Simulation summary

When a (100) slab of platinum silicide Pt2Si [#139] (5.9 Å thick) is calculated with PBEsol, the vacuum work function is 5.1 eV. Experiment gives Pt2Si (I4/mmm) a work function of 5.17 eV (photoemission in ultrahigh vacuum).